inverse spinel TiMg₂O₄ (Imma) / B3LYP / calculated smallest direct gap: 4.557 eV
FeNi7B4 (Cmm2) / r2SCAN+rVV10 / density of states within about 0.4 eV of the Fermi level: 0.632 states/eV per atom / spin polarisation near the Fermi level: -18.79 % / largest spin moment on one atom: 2.522 μB
FeV₃Nb₂ (R-3m), (0001) in-plane biaxial strain of +0.8% / r2SCAN / lattice constant a: 5.068 Å / lattice constant c: 11.80 Å / density: 7.487 g/cm³ / mean distance to the nearest neighbour: 2.585 Å / shortest distance from V to its first shell of neighbours: 2.451 Å / longest distance from V to its first shell of neighbours: 2.534 Å
Cu₂AuGeTe₄ (P1) / r2SCAN / formation energy: -0.11 eV per atom
Mo₂TiSi₃Ge₃ (C2), +2.4% strain applied along the [010] axis / PET-OMAD-S (machine-learned potential) / volume: 14.4 Å³ per atom
ZnMg₃O₄ (Pmmm), (100) in-plane biaxial strain of +2% / AM05 / energy relative to the unstrained cell: 7.414 meV/atom / mean in-plane stress, positive in tension: 6.676 GPa
SiBi4Te7 (P-3m1) / r2SCAN+rVV10 / volume: 33.2 Å³ per atom
bcc Ar (Im-3m) / PBEsol+D3(BJ) / energy relative to the fcc structure: 2.14 meV/atom
MgCr₂VB₄ (Pmmm) / PBEsol / volume: 9.2 Å³ per atom
V5MnOs4 (P4/mmm) / HISS / density of states within about 0.2 eV of the Fermi level: 0.860 states/eV per atom
Zn₂LaGeO (Cmcm) / vdW-DF-cx / density of states within about 0.2 eV of the Fermi level: 0.290 states/eV per atom
Bi₂SnZn (P4/mmm) / LDA (remark: doubtful) / density of states within about 0.2 eV of the Fermi level: 0.535 states/eV per atom / mean Fermi velocity: 9.041 10⁵ m/s
AuSr₂P (R3m), lattice fixed to that of Ba₂AuP / PBEsol / calculated band gap: 0.61 eV
Ge₄SF₆ (R3) / rev-vdW-DF2 / mean electron effective mass: 0.93 electron masses
Cs2TlAlCl6 (P4/mmm) / PET-OMAD-S (machine-learned potential) (remark: without LO-TO splitting) / highest zone-center phonon frequency: 531 cm⁻¹
CoGe₂ (C2/m) / r2SCAN / volume: 14.2 Å³ per atom
GaVO₃ (P6₃/mmc) / LDA / calculated band gap: 0.00 eV
Na₂CsAs (Fm-3m) / OFR2 / hole mass (harmonic mean over directions): 0.279 m_e
Zn₂HgS₂Te (P3m1) / r2SCAN / volume: 24.5 Å³ per atom
In₆S₇ (P2₁/m), (010) in-plane biaxial strain of -2.25% / HSE06 / calculated smallest direct gap: 0.601 eV [measured: unstrained In6S7 (P21/m): band gap = 0.64 eV (single crystal, electrical conductivity and Hall coefficient against temperature)]
Sn₂Te₃ (P1) / r2SCAN / lattice constant a: 6.590 Å / lattice constant b: 6.678 Å / lattice constant c: 9.471 Å / density: 5.966 g/cm³ / mean distance to the nearest neighbour: 2.890 Å
NbSi₂C₃ (P3m1), under 3 GPa / MS2 / calculated band gap: 0.00 eV
Sn₃CuAuCo (P-3m1) / MACE-MPA-0 (machine-learned potential) / lowest optical phonon at the zone centre (negative if imaginary): 37.99 cm⁻¹
stannite CdCu₂SiTe₄ / PBEsol / volume: 27.4 Å³ per atom
Zn₅Cu₄ (I4/mmm) / PBEsol / density of states within about 0.2 eV of the Fermi level: 0.211 states/eV per atom
A15 AuZr₃ (Pm-3n), (111) in-plane biaxial strain of +1.5% / PBEsol (remark: doubtful) / energy relative to the unstrained cell: 4.641 meV/atom
TaNiCo4 (F-43m), on the lattice of TaIrCo4 / PBEsol / calculated band gap: 0.00 eV
V₂MgO₂F₈ (C2/m), (001) in-plane biaxial strain of -1% / HSE06+D3 / calculated smallest direct gap: 5.487 eV / energy relative to the unstrained cell: 1.063 meV/atom / mean in-plane stress, positive in tension: -0.846 GPa
Ni₃Sn (I4/mmm) / HSE06 (remark: doubtful: the reference from which the result counts may be unsound) / formation energy: -0.14 eV per atom [measured: Ni3Sn (P63/mmc): formation enthalpy = -97.3 kJ/mol (298 K)]
Pd5NiGe4 (Pm), -0.75% uniaxial strain along [100] / r2SCAN / longest distance from Pd to its first shell of neighbours: 3.263 Å / mean transverse strain: 0.381 %
AlRu₃Mn₄ (Immm) / PBEsol / density of states within about 0.2 eV of the Fermi level: 1.322 states/eV per atom / spin polarisation near the Fermi level: 26.15 % / largest spin moment on one atom: 1.998 μB
Al₅Ga₂P₄As₃ (R3m) / PET-MAD-S 1.6 (machine-learned potential) / bulk modulus: 74 GPa